Calculated properties

| crystal | space group | system | method | remark | result | lab value |
|---|---|---|---|---|---|---|
| orthorhombic Ta₂NbAl₉ | #69 | - | DFT-PBEsol | doubtful | e-ph coupling constant 0.107; mean free path of electrons at 300 K 34.37 nm | - |
| Nb5Mo3 | Cmmm | on the lattice of V5Mo3 | DFT-r2SCAN | - | e-ph coupling constant 0.348; mean free path of electrons at 300 K 14.70 nm | - |
| orthorhombic Ta₂HfSi₆ | #21 | - | DFT-r2SCAN | - | e-ph coupling constant 0.255; mean free path of electrons at 300 K 17.12 nm | - |
| orthorhombic RuIr₃ | #47 | - | DFT-r2SCAN | - | e-ph coupling constant 0.478; mean free path of electrons at 300 K 7.135 nm | - |
| fluorite-type CoSi2 | Fm-3m | +1% biaxial strain in the (110) plane | DFT-r2SCAN | - | e-ph coupling constant 0.400; mean free path of electrons at 300 K 10.62 nm | - |
| cubic TiW₂ | #227 | - | DFT-PBEsol | - | e-ph coupling constant 0.225; mean free path of electrons at 300 K 14.73 nm | - |
| orthorhombic Y₂GeSi₂ | #71 | - | DFT-r2SCAN | - | e-ph coupling constant 0.327; mean free path of electrons at 300 K 9.275 nm | - |
| Zr3TiIn2C2 | P3m1 | - | DFT-r2SCAN | doubtful | e-ph coupling constant 0.170 | - |
| FeB-type HfSi | #62 | - | DFT-r2SCAN | - | e-ph coupling constant 0.146; mean free path of electrons at 300 K 18.10 nm | - |
| orthorhombic VSi₂ | #70 | - | DFT-PBEsol | - | e-ph coupling constant 0.248; mean free path of electrons at 300 K 7.357 nm | - |
| orthorhombic HfGe₂ | #70 | on the lattice of TiGe2 | DFT-r2SCAN | - | e-ph coupling constant 0.326; mean free path of electrons at 300 K 14.13 nm | - |
| orthorhombic TaNb₂CN₂ | #38 | - | DFT-r2SCAN | - | e-ph coupling constant 0.342; mean free path of electrons at 300 K 5.617 nm | - |
| CoCuAl2 | Cmme | on the lattice of IrCuAl2 | DFT-r2SCAN | doubtful | e-ph coupling constant 0.131; mean free path of electrons at 300 K 65.78 nm | - |
| orthorhombic ZrV₃B₄ | #25 | on the lattice of ZrTa3B4 | DFT-r2SCAN | - | e-ph coupling constant 0.407; mean free path of electrons at 300 K 3.973 nm | - |
| V6RuCo | Pm-3 | - | DFT-r2SCAN | - | e-ph coupling constant 0.390; mean free path of electrons at 300 K 4.106 nm | - |
| LaIn2 | Imma | - | DFT-PBEsol | - | e-ph coupling constant 0.447; mean free path of electrons at 300 K 3.508 nm | - |
| cubic Ti₆SiAs | #200 | - | DFT-r2SCAN | doubtful | e-ph coupling constant 1.603; mean free path of electrons at 300 K 0.841 nm | - |
| rock-salt TaC | - | +0.75% shear strain between [001] and [110] | DFT-PBEsol | - | e-ph coupling constant 0.767; mean free path of electrons at 300 K 4.713 nm | unstrained TaC (Fm-3m): electron–phonon coupling constant 0.62 |
| orthorhombic ZnCuAl | #40 | on the lattice of AuCuAl | DFT-r2SCAN | - | e-ph coupling constant 0.293; mean free path of electrons at 300 K 15.63 nm | - |
| cubic NbVTa₂ | #225 | - | DFT-r2SCAN | - | e-ph coupling constant 1.258; mean free path of electrons at 300 K 2.137 nm | - |
| cubic CaCdAg₄ | #216 | - | DFT-r2SCAN | - | e-ph coupling constant 0.461; mean free path of electrons at 300 K 8.515 nm | - |
| Ba4PN | P2/m | - | DFT-PBEsol | doubtful | e-ph coupling constant 0.378; mean free path of electrons at 300 K 3.975 nm | - |
| beta-Sn | #141 | -1.2% biaxial strain in the (100) plane | DFT-r2SCAN | - | e-ph coupling constant 0.726; mean free path of electrons at 300 K 9.358 nm | unstrained Sn (I41/amd): electron–phonon coupling constant 0.72 (inversion of superconducting tunnelling spectra) |
| orthorhombic TaW₂MoSi₈ | #47 | - | DFT-r2SCAN | - | e-ph coupling constant 0.243; mean free path of electrons at 300 K 10.95 nm | - |